Computed values

DFT-PBE gives TaAl (P-3m1) a volume of 17.4 Å³/atom.
DFT (r2SCAN) gives MoIr₃ (P-6m2, no. 187) a volume of 14.5 Å³/atom. Experimentally, MoIr3 (P63/mmc) has a volume of 14.29 Å³/atom (diffraction).